In experiments on ScAlCO (R-3m), the volume is 11.55 Å³/atom (293 K, diffraction). At the LDA level, ScAlCO (R-3m) shows an average volume per atom of 11.3 Å³ per atom.
According to PBEsol, SrSnS2 (R-3m) has an average volume per atom of 25.5 Å³ per atom.
At the HISS level, In4Al4NAs7 (R3m) (at p = 3 GPa) shows an average volume per atom of 22.6 Å³ per atom.
According to r2SCAN, Mn3BiI3 (Pm) (remark: not the ground state; doubtful: it relaxed to a cell whose proportions differ from the given one's by over 8%) has an average volume per atom of 38.9 Å³ per atom.
At the PBEsol level, ordered LiTaSe0.5S1.5 (P3m1) shows an average volume per atom of 15.8 Å³ per atom.
According to MS-B86bl, Zr6Ni2ON (C2/m) has an average volume per atom of 16.1 Å³ per atom.
According to r2SCAN, NaLaAuSb (F-43m) has an average volume per atom of 26.8 Å³ per atom.
At the PBEsol level, CaNbNO2 (P4mm) shows an average volume per atom of 13.4 Å³ per atom.
According to GFN1-xTB (tight binding), ordered In0.25Ga0.75N (P-4m2) has an average volume per atom of 13.9 Å³ per atom.
According to PBEsol, V3Ni2 (I4/mmm) (-1% uniaxial deformation along [001]) has an average volume per atom of 11.7 Å³ per atom.
According to PET-OMat-S+D3(BJ) (machine-learned potential), ordered GaMo0.5W0.5O4F (P-4m2) (-0.8% uniaxial deformation along [100]) has an average volume per atom of 13.4 Å³ per atom.
At the PBE0 level, LiCuHgSnS4 (I-4) shows an average volume per atom of 22.1 Å³ per atom.
According to PBEsol, ordered Mg0.2Cd0.4Hg0.4Se (R3m) has an average volume per atom of 28.0 Å³ per atom.
According to SCAN+rVV10, LaIr2B2N (I4/mmm) (+1.6% uniaxial deformation along [001]) has an average volume per atom of 12.6 Å³ per atom.
At the MS-B86bl level, Au2AgZn (P4/mmm) (at p = 12 GPa) shows an average volume per atom of 15.1 Å³ per atom.
According to MACE-MPA-0 (machine-learned potential), HgMg3S3Se (R3m) has an average volume per atom of 25.1 Å³ per atom.